Simulation summary

According to r²SCANh, Sr2MnGe3(PO4)6 [P-1] has a density ρ of 3.92 g/cc and an energy above the convex hull of competing phases of 27 meV/atom.
At the r²SCAN level, Zn3AsTe2 [Cc, monoclinic] shows a cell volume per atom of 26.1 Å³/atom.
At the r²SCAN+rVV10 level, Sr2Pa2O7 [Fd-3m, cubic] shows a density ρ of 6.89 g/cc, an energy above the convex hull of competing phases of 75 meV/atom and a cohesive energy Ec of 7.10 eV per atom.
Experiment gives Ba3Lu4O9 (R3) a band gap of 5.64 eV (powder, diffuse reflectance). According to HSE, Ba3Lu4O9 [R32, rhombohedral] has a theoretical band gap of 4.77 eV.
At the r²SCAN+rVV10 level, Ag2CuSbSe4 [I-42m, tetragonal] shows a bulk elastic modulus of 57 GPa.
At the r²SCAN+rVV10 level, OsC2O2I2 [P21/c] shows a cell volume per atom of 24.0 Å³/atom.
At the r²SCAN level, orthorhombic perovskite CdHfO3 shows a heat of formation of -2.77 eV per atom.
According to r²SCAN, Ru2PtGa4 [I4/mmm, tetragonal] has a heat of formation of -0.43 eV per atom.
At the PBE0 level, Y7Bi3O10Cl10 [Pm, monoclinic] shows a cell volume per atom of 19.6 Å³/atom.
At the r²SCAN level, AgNi2SnTe2 [P6_3/mmc, hexagonal] shows a heat of formation of -0.16 eV per atom.
At the r²SCAN+rVV10 level, the (010) surface of Rb3SbTe4 [Pnma] shows an ionisation energy of 4.20 eV.
According to HSEsol, ordered Ba0.5Sr0.5CN2 [R-3m, rhombohedral] has a heat of formation of -0.87 eV per atom.
At the r²SCAN+U level, Ca5V3O13 [P-1, triclinic] shows a maximum magnetic moment on an individual atom of 0.87 μ_B, a μ0M of 0.00 T and an energy of the lowest non-ferromagnetic order relative to the ferromagnetic state of -5.6 meV per magnetic atom.
At the r²SCAN+rVV10 level, Ag2HgSnTeS3 [Cm] shows a cell volume per atom of 26.1 Å³/atom.
At the r²SCAN level, Cu14Ni2Te15 [Pm] shows a maximum magnetic moment on an individual atom of 0.66 μ_B, a μ0M of 0.00 T, an absolute spin polarisation at the Fermi level of 0.00 % and an energy of the lowest non-ferromagnetic order relative to the ferromagnetic state of -6 meV per magnetic atom.
According to r²SCAN, Ru5Si3 [Pbam, orthorhombic] has a cell volume per atom of 12.9 Å³/atom.
According to r²SCAN, a (0001) slab of Ga4Ti7O16 [R-3m, rhombohedral] has a surface formation energy of 0.36 J/m^2.
According to r²SCAN, Ni4In2RhRuO12 [P1, triclinic] has a heat of formation of -1.22 eV per atom.
According to an optimally tuned hybrid (PBE-based), Si3O6S [P2_1, monoclinic] has a theoretical band gap indirectness (E_dir − Eg) from the optimally tuned hybrid of 0.00 eV, an optimally tuned short-range exact-exchange fraction of 27.3 % and a spread of the WF selected for tuning of 1.32 Å².
According to r²SCAN, a (10-1) slab of Zr2Fe3Ni [P1, triclinic] has a surface formation energy of 2.33 J/m^2.
As measured, Lu2Si2O7 (beta (type C), C2/m) has a Young's modulus of 198 GPa (ceramic, 300 K, nanoindentation). According to r²SCAN, Lu2Si2O7 [P4_32_12, tetragonal] has a modulus of elasticity in shear of 82 GPa and a Young's modulus of 212 GPa.
According to r²SCAN, Li4Sr3Si2N6 [C2/m, monoclinic] has a bulk elastic modulus of 99 GPa.
According to r²SCAN, Li3Ge [R-3m, rhombohedral] has a heat of formation of -0.38 eV per atom.
As measured, Y2Si2O7 (γ, P21/c) has a bulk modulus of 112 GPa (ceramic). At the r²SCAN level, Y2Si2O7 [P2_1/m, monoclinic] shows a bulk elastic modulus of 116 GPa.
At the HSEsol level, ZnAl32Sn15Te16 [P-4, tetragonal] shows a density ρ of 4.16 g/cc.
At the GGA-PBEsol level, a (010) slab of Ti2Fe4AlSiH [Pmmm, orthorhombic] (nonmagnetic calculation) shows a surface formation energy of 2.43 J/m^2.
At the r²SCAN+rVV10 level, Na2Sn2O3 [I2_13, cubic] shows a magnetization M of 0.00 μ_B/atom.
According to r²SCAN, PaB2C [I41/amd] has a heat of formation of -0.52 eV per atom.
At the RPBE level, a (001) slab of WAl3 [C2/m, monoclinic] (slab: large) shows a RPBE adsorption energy of CO of -0.44 eV.
At the r²SCAN level, ZnAlCrS4 [P4_122, tetragonal] shows a maximum magnetic moment on an individual atom of 2.74 μ_B, a μ0M of 0.00 T and an energy of the lowest non-ferromagnetic order relative to the ferromagnetic state of -7 meV per magnetic atom.
According to r²SCAN+rVV10, the (012) surface of MoS3 [P21/m] has a surface formation energy of 0.09 J/m^2.
At the r²SCAN level, K4CuCl5 [C2/m, monoclinic] shows a heat of formation of -1.88 eV per atom.